ZnAgSeH (R-3m) by hybrid DFT (HSE06) -> calculated band gap 2.15 eV
rhombohedral GaLaO3 (R-3c), shear strain of +3.6% between the [0001] and [1-100] directions by r2SCANh -> calculated band gap 5.19 eV; vs observed: unstrained GaLaO3 (Pnma): band gap 4.4 eV
C14H14N4O6 (P-1), P = 6 GPa by GW (G₀W₀@PBE) -> calculated band gap 4.06 eV
AlRbSe2O8 (P-3m1), P = 12 GPa by hybrid DFT (HSE06) -> calculated band gap 5.57 eV
C5H4N2O3S2 (P-1), biaxially strained by -3.6% in the (001) plane by HSE06+D3(BJ) -> calculated band gap 3.03 eV
RhLiRb2F6 (Fm-3m) by DFT (PBEsol) -> calculated band gap 1.83 eV
V2TaGe6 (C222) by hybrid DFT (HSE06) -> calculated band gap 0.00 eV
CrHf4C2N3 (I4mm), with the lattice vectors of Ti4CrC2N3 by HSEsol -> calculated band gap 0.00 eV